Calculated properties

Compound	Symmetry	Theory	Remark	Result	experiment
IrLi2AgH6	P-3m1, #164	DFT-r2SCAN	-	formation enthalpy -0.32 eV per atom	-
Pu (plutonium)	I4/mmm, #139	DFT-PBEsol	doubtful	average volume per atom 19.6 A^3/atom	Pu (P21/m): volume 20.04 Å³/atom (diffraction)